Computed values

Formula & Symmetry & System & Functional & Remark & Result & expt. \\
\hline
scandium hafnium oxide (Sc$_{2}$Hf$_{2}$O$_{7}$) & No. 227 & - & DFT (PBEsol) & without LO-TO splitting & maximum zone-center phonon frequency (no LO-TO splitting) 809 cm⁻¹ & - \\
BaO$_{4}$I$_{2}$ & No. 68 & - & DFT (r2SCAN) & - & average high-frequency dielectric constant 3.926; polarization-averaged long-wavelength refractive index 1.981 & - \\
rock-salt GaN & No. 225 & - & hybrid DFT (HSE06) & - & volume per atom 9.3 A^3/atom & GaN (P63mc): volume 11.52 Å³/atom (diffraction) \\
La$_{6}$Al$_{3}$Zn$_{2}$Cd intermetallic & No. 65 & - & DFT (PBEsol) & - & volume per atom 26.3 A^3/atom & - \\
CaMgScWO$_{6}$ & No. 8 & - & DFT (LDA) & - & formation energy -3.11 eV atom⁻¹ & - \\
Ag$_{4}$SiGeSe$_{6}$ & No. 8 & - & DFT (r2SCAN) & - & Se-site bond length averaged over the 4 nearest neighbours 2.555 Å & - \\
Pb$_{3}$SnS$_{2}$Se$_{2}$ & No. 65 & 6 GPa & PET-MAD-S 1.6 (machine-learned potential) & - & lowest optical phonon frequency at Γ (imaginary shown as negative) -51.22 cm⁻¹ & - \\
ScZrAg$_{4}$ intermetallic & No. 123 & - & rVV10 & - & DOS within ~0.4 eV of E$_{F}$ 0.515 states/eV per atom & - \\
In$_{3}$BP$_{3}$Sb & No. 38 & - & TASK & - & CBM effective mass 0.10 m_e & - \\
gallium aluminum nitride (Ga$_{5}$AlN$_{6}$) & No. 65 & - & DFT (r2SCAN) & - & volume per atom 9.2 A^3/atom & - \\
Cs2As2TeSSe4 & No. 1 & - & hybrid DFT (HSE06) & doubtful: it relaxed to a cell whose proportions differ from the given one's by over 8% & CBM effective mass 0.64 m_e & - \\
zirconium tin oxide (ZrSnO$_{4}$) & No. 65 & 8 GPa & HISS & - & theoretical band gap 5.26 eV & - \\
vanadium oxide (V$_{2}$O$_{5}$) & No. 2 & +2% axial strain in the [100] direction & PET-OMat-S+D3(BJ) (machine-learned potential) & - & lowest optical phonon frequency at Γ (imaginary shown as negative) 69.79 cm⁻¹ & - \\
HfZr$_{3}$Pd$_{2}$ intermetallic & No. 99 & - & DFT (PBEsol) & - & B$_{0}$ 138 GPa & - \\
RbCsCaH4 & I4mm & - & rev-vdW-DF2 & - & directionally averaged hole effective mass (harmonic mean) 1.116 m_e & - \\
ZrSiC2 & P63mc & - & PBEsol on HSE06 bands + spin-orbit coupling & - & isotropic average of the electron mobility at room temperature 261.1 cm² V⁻¹ s⁻¹; basal-plane component of the electron mobility tensor at room temperature 254.6 cm² V⁻¹ s⁻¹; c-axis component of the electron mobility tensor at room temperature 273.9 cm² V⁻¹ s⁻¹; average electron mobility in the strained plane at room temperature 254.6 cm² V⁻¹ s⁻¹; μ$_{e}$,⊥(300 K) along the strain-plane normal 273.9 cm² V⁻¹ s⁻¹; μ$_{h}$ (300 K, directional average) 177.2 cm² V⁻¹ s⁻¹ & - \\